When Sn2Si3C4Ge (#160) (under an applied pressure of 6 GPa) is calculated with HSEsol, the cell volume per atom is 13.6 Å^3/atom.

When scandium orthoniobate (ScNbO4) (#14) is calculated with AM05, the cell volume per atom is 12.0 Å^3/atom.

When NbIrCoAl (#216) is calculated with LDA, the cell volume per atom is 13.7 Å^3/atom.

We ran r²SCAN on In4NP3 (#156) and found that its cell volume per atom is 23.1 Å^3/atom.

When HgZnSSe (#156) ((0001) plane strained biaxially by +3%) is calculated with r²SCAN, the cell volume per atom is 25.1 Å^3/atom.

When Lu2TeS (#160) is calculated with r2SCAN+D3(BJ)-ATM, the cell volume per atom is 22.7 Å^3/atom.

When Cu2InGaS4 (#82) is calculated with r²SCAN, the cell volume per atom is 19.9 Å^3/atom.

When stannite CZGeSe (-1.2% axial strain in the [100] direction) is calculated with LDA, the cell volume per atom is 20.9 Å^3/atom. Experiment gives unstrained Cu2ZnGeSe4 (I-42m) a volume of 21.73 Å³/atom (diffraction).

We ran WC on KAuC2 (P42/mmc) (+1.2% biaxial strain in the (001) plane) and found that its cell volume per atom is 25.1 Å^3/atom.

We ran r²SCAN on BaSr3SbBr5 (#44) ((010) plane strained biaxially by -2.4%) and found that its cell volume per atom is 36.5 Å^3/atom.

We ran MS0 on Mg5S3Te2 (#44) and found that its cell volume per atom is 26.6 Å^3/atom.

We ran r2SCAN+D3(BJ) on Li6YLuSb4 (#12) and found that its cell volume per atom is 20.4 Å^3/atom.

We ran BLYP on AgGaSTe (Cc) and found that its cell volume per atom is 28.5 Å^3/atom.

We ran PBEsol on KRhSe2 (#166) and found that its cell volume per atom is 22.2 Å^3/atom.

We ran r²SCAN on Hf5ZrC (Cm) and found that its cell volume per atom is 20.3 Å^3/atom.

When NbTiSSe3 (#156) is calculated with LDA, the cell volume per atom is 19.9 Å^3/atom.

When SrPdAlSi2 (#119) is calculated with r2SCAN+rVV10, the cell volume per atom is 18.5 Å^3/atom.

We ran SevenNet-0 (machine-learned potential) on LaCu2InO4 (#164) ((0001) plane strained biaxially by -3%) and found that its cell volume per atom is 15.8 Å^3/atom.

When calcium dibromide (CaBr2) (#225) is calculated with TM, the cell volume per atom is 29.6 Å^3/atom. Experiment gives CaBr2 (Pnnm) a volume of 32.74 Å³/atom (diffraction).

We ran r2SCAN+SOC on Ag8Al (#139) and found that its cell volume per atom is 17.0 Å^3/atom.

We ran TM on CdHg2Se3 (#156) and found that its cell volume per atom is 29.0 Å^3/atom.

We ran PET-MAD-S 1.6 (machine-learned potential) on Au2AgIn (#123) and found that its cell volume per atom is 18.9 Å^3/atom.

When CrSbF6 (#148) is calculated with r2SCAN+rVV10, the cell volume per atom is 13.6 Å^3/atom.

We ran PBEsol on NiAs-type scandium monotelluride and found that its cell volume per atom is 24.6 Å^3/atom.